Computed values

Formula; Space group; System; Functional; Remark; Result; expt.
A15 trimolybdenum silicide; Pm-3n; slab: large; r2SCAN; -; energy of oxygen adsorption with the regularized-restored SCAN (r²SCAN) functional -1.64 eV; -
La3BN(100); Pnma; -; r2SCAN; -; surface energy per unit area 0.73 J m⁻²; -
NdCu3Ni4O12; R-3; -; r2SCAN; -; volume per atom 9.5 Å³/atom; -
TlZr2CSe2; P-3m1; -; r2SCAN; -; ΔEf -1.10 eV atom⁻¹; -
BSBr; Pca21; -; HSE06+D3; -; ΔEf -0.53 eV atom⁻¹; -
Ca8Gd15CuO32; C2/m; -; r2SCAN; the magnetic order is undecided; "largest atomic magnetic moment 6.85 Bohr magnetons; saturation magnetisation μ_0M_s 0.09 T; energy change from FM to the most stable non-FM ordering -4 meV per magnetic atom"; -
RbW2O6; Fd-3m; (311) surface; r2SCAN; -; surface energy per unit area 0.73 J m⁻²; -
CaY5Al3; Pnma; -; r2SCAN; the magnetic order is undecided; magnetization M 0.00 μB per atom; -
Ba2PdH4; P21/m; -; r²SCAN+rVV10; -; "mass per unit volume 5.27 g cm⁻³; cohesive energy Ec 3.21 eV atom⁻¹"; -
Ca2BiVO6; Cmc21; -; r2SCAN; -; "mass per unit volume 4.93 g cm⁻³; energy above the convex hull of competing phases -41 meV/atom; cohesive energy Ec 5.50 eV atom⁻¹"; -
IrCuSn2; P-3m1; -; r²SCAN+rVV10; -; "mass per unit volume 10.81 g cm⁻³; cohesive energy Ec 4.83 eV atom⁻¹; electronic density of states at the Fermi level N(EF) 0.417 per eV per atom"; -
Ti4MoC5; R-3m; -; r2SCAN; -; volume per atom 10.2 Å³/atom; -
LiPtZn2; F-43m; (111) surface; r²SCAN+rVV10; -; surface energy per unit area 1.20 J m⁻²; -
Pr2ZrS5; Pnma; -; r²SCAN+rVV10; -; "mass per unit volume 5.12 g cm⁻³; energy above the convex hull of competing phases -64 meV/atom"; -
wurtzite CuI; P63mc; (21-30) surface; r2SCAN; -; surface energy per unit area 0.14 J m⁻²; -
PtTe6; R-3; -; r²SCAN+rVV10; -; ΔEf -0.12 eV atom⁻¹; -
spinel CdGa2O4; Fd-3m; -; r2SCAN; -; theoretical band gap Eg 2.35 eV; band gap 3.5 eV (powder, diffuse reflectance)
Li3BiZn2O6; C2/m; neutral O vacancy; r²SCAN+rVV10 with the RPA's correction; -; O vacancy formation energy with RPA correction 2.16 eV; -
Sm4RhSn4; Pnma; -; r2SCAN; -; "mass per unit volume 8.27 g cm⁻³; energy above the convex hull of competing phases 92 meV/atom; electronic density of states at the Fermi level N(EF) 0.58 per eV per atom"; -
scandium aluminate; P63cm; -; HSE06; -; theoretical band gap Eg 6.35 eV; -
LiCaAs(210); Pnma; -; r²SCAN+rVV10; -; surface energy per unit area 0.92 J m⁻²; -
Ni3SnGe2; Immm; -; r2SCAN; -; magnetization M 0.00 μB per atom; -
Ba7SiO4(BO3)3Br; P63mc; -; HSE06; -; theoretical min. direct gap 5.71 eV; -
HgAl4; P21/m; -; r2SCAN; -; magnetization M 0.00 μB per atom; -